Simulation summary

hexagonal HfTiN2 (P-6m2, hexagonal) by PBE → a 3.058 angstrom, unit-cell parameter c 5.280 angstrom
rhombohedral MgZn2O3 (R3, rhombohedral) by PBE → computed widest DOS gap near the Fermi level EF 1.458 eV, computed energy of the lowest unoccupied state relative to the highest occupied state 1.458 eV [expt.: MgZn2O3 (alloy, P63mc): band gap = 3.99 eV (film, optical transmission)]
monoclinic B11SiAs2 (Cm, monoclinic), middle dopant pair by r2SCAN → a 11.10 angstrom, b lattice parameter 6.147 angstrom, unit-cell parameter c 8.899 angstrom, shortest Si···Si pair distance d_min 2.379 angstrom
C54 TiGe2 (Fddd), (100) surface, 6.2 Å film by r2SCAN+D3(BJ)-ATM → work function φ 4.10 eV
hexagonal Cu2SnBi (P-6m2, hexagonal), (11-20) face, 4.2 Å thick film by optB88-vdW → specific surface energy 0.77 J/m^2
tetragonal Mg2AlN2I (I-4m2, tetragonal), Li atom occupying a Mg lattice site (4-fold site), 1 out of 10 by r2SCAN → substitutional energy 2.24 eV
A15 Mo3Ga (Pm-3n), neutral Ga vacancy, 32-atom cell by PBE → mean outward NN displacement Δr around the defect -0.053 angstrom, displacement d_max of the most displaced host atom 0.053 angstrom
rhombohedral Al5PAs4 (R3m, rhombohedral), neutral P-on-As antisite defect (site 3 of 4), supercell size: 40 atoms by PBEsol → mean outward NN displacement Δr around the defect -0.057 angstrom, displacement d_max of the most displaced host atom 0.071 angstrom
Co3Se4, (001) film, thickness of about 11 Å, with substitution of the outermost Se by Te by PBEsol → electronic density of states near the Fermi level (within about 0.2 eV) 0.877 states/eV per atom
monoclinic SnSi4Ge5 (Cm, monoclinic), B atom occupying a Si lattice site (site 1 of 4), 1 out of 12 by PBEsol → a 13.10 angstrom, b lattice parameter 3.937 angstrom, unit-cell parameter c 9.695 angstrom, avg. dopant–NN distance (4 neighbors) 2.123 angstrom, volume change per atom -2.917 %
Si5C4Ge (Cm) by PBE → electronic density of states near the Fermi level (within about 0.4 eV) 0.087 states/eV per atom
HfSSe (P-3m1), I substituting for S, 1 in 8 by PBE (remark: doubtful) → total spin moment ms of the cell 0.000 μB, maximum atom-resolved spin moment 0.000 μB